At the PET-OMAD-S (machine-learned potential) level, TaNbC2 [Imm2] shows an incompressibility of 264 GPa. At the PET-OMAD-S (machine-learned potential) level, YSc4In2N7 [R3m] shows a heat of formation of -1.4 eV/atom. According to PET-OMat-S+D3(BJ) (machine-learned potential), Ga<sub>2</sub>AsSb [P3m1] (in the unit cell of Al<sub>2</sub>AsSb) has an incompressibility of 57 GPa. According to PET-MAD-S 1.6 (machine-learned potential), CuGaSSe [Cc] (+2.4% biaxial strain in the (100) plane, other dimensions held) has an E(ε) − E(0) of 11.56 meV atom⁻¹ and a direction-averaged in-plane stress σ<sub>ip</sub> (positive for tension) of 3.653 GPa. At the LDA (VWN) level, CrPI [P-6m2] (in the unit cell of MoPI) shows a D(E) averaged from about 0.2 eV below to about 0.2 eV above E<sub>F</sub> of 0.944 states/eV per atom, a spin polarization ratio near the Fermi energy of 0.61 % and a largest local spin magnetic moment μ<sub>spin</sub> of 2.824 Bohr magnetons. At the GGA-PBEsol level, WMoO6 [Amm2] shows a lowest optical phonon frequency at Γ (imaginary shown as negative) of 74.94 cm-1. In experiments on Si0.5Ge0.5 (diamond-type random alloy, Fd-3m), the highest zone-centre phonon is 490 cm⁻¹ (film, 300 K, Raman scattering). According to Tersoff (force field), SiGe [P-3m1] (-1.2% isotropic strain within the (0001) plane) (remark: without LO-TO splitting) has a highest phonon wavenumber at q = 0 (without LO–TO splitting) of 521 cm-1. At the r²SCAN level, a two-dimensional crystal of W<sub>2</sub>MoS<sub>3</sub>Se<sub>3</sub> (uniaxial strain ε<sub>yy</sub> = +3.6%, y in-plane and ⊥ shortest lattice vector) shows an in-plane transverse strain of -0.731 %. At the PBE+U level, Eu2Mo2Ni15 [R-3m] shows a heat of formation of -0.1 eV/atom. According to MACE-MPA-0 (machine-learned potential), SnGeSi<sub>2</sub>O<sub>8</sub> [Cmmm] (+1.6% isotropic strain within the (001) plane) has a volume per atom of 10 A^3/atom. At the r²SCAN level, Co2InCu [Cm] (remark: doubtful: it includes the strain energy of another functional's geometry) shows a heat of formation of 0.2 eV/atom. According to GGA-PBEsol, BaGa<sub>2</sub>O<sub>4</sub> (barium gallate) [Cc] (in the unit cell of PbGa<sub>2</sub>O<sub>4</sub>) has a mean nearest-neighbour distance of 1.946 Å and an average Ba-site bond length (3 nearest neighbors) of 2.661 Å. At the PW91 level, CuPt-ordered GaAlAs<sub>2</sub> [R3m] (+1% isotropic strain within the (0001) plane) shows a volume per atom of 24 A^3/atom. At the BLYP level, auricupride (AuCu<sub>3</sub>) (+0.8% isotropic strain within the (001) plane) shows a D(E) averaged from about 0.2 eV below to about 0.2 eV above E<sub>F</sub> of 0.293 states/eV per atom, an E(ε) − E(0) of 0.217 meV atom⁻¹ and a direction-averaged in-plane stress σ<sub>ip</sub> (positive for tension) of 0.714 GPa. At the GGA-PBEsol level, YSc<sub>4</sub>N<sub>5</sub> [R-3m] (+1% strain along [0001], no Poisson relaxation) shows an E(ε) − E(0) of 1.401 meV atom⁻¹ and a uniaxial normal stress (compression negative) of 4.086 GPa. According to LAK, TiBiFe2O6 [R3, rhombohedral] (remark: doubtful: it includes the strain energy of another functional's geometry) has a heat of formation of -2.0 eV/atom. According to PET-OMAD-S (machine-learned potential), Ca<sub>3</sub>Pb [Pm-3m] (+1.6% strain along [001], no Poisson relaxation) has an E(ε) − E(0) of 1.249 meV atom⁻¹ and a uniaxial normal stress (compression negative) of 0.793 GPa. According to GGA-PBEsol, a two-dimensional crystal of CuO (cupric oxide) (in the unit cell of SnO) (remark: doubtful; without LO-TO splitting) has a highest phonon wavenumber at q = 0 (without LO–TO splitting) of 634 cm-1. In experiments on CdS (P63mc), the band gap is 2.4 eV (295 K). According to mBJ, wurtzite cadmium sulfide [P6<sub>3</sub>mc] has a calculated E<sub>g</sub> (direct) of 2.651 eV. At the LAK level, Mn2SSe [P-6m2] shows a net magnetization of 0.0 Bohr magnetons per atom. At the GGA-PBE level, In<sub>2</sub>GaAlO<sub>6</sub> [P-6m2] (-0.75% isotropic strain within the (0001) plane) shows a calculated band-gap energy of 1.7 eV. According to PET-OMat-S (machine-learned potential), Sc<sub>3</sub>B<sub>5</sub>N<sub>8</sub> [C2] has a lowest optical phonon frequency at Γ (imaginary shown as negative) of 107.8 cm-1. According to GGA-PBE, Au2In [P63/mmc] has a unit-cell edge length a of 4.851 Å, a c of 5.795 Å, a density of 14.31 g/cm^3 and a mean nearest-neighbour distance of 2.833 Å. When Mg0.5Zn0.5O (alloy) is measured, the band gap is 4.5 eV (film, metastable solid solution). At the DFT-LDA level, MgZnO<sub>2</sub> [R3m] (-1.2% isotropic strain within the (0001) plane) shows a calculated band-gap energy of 1.9 eV.